DFT results

PET-OMAD-S (machine-learned potential) predicts that yttrium orthoniobate (YNbO4) (P2_1/c) (uniaxially strained by +1.2% along [001]) has a mean atomic volume of 13.0 Å3/atom. When unstrained YNbO4 (C2/c) is measured, the volume is 12.36 Å³/atom (diffraction).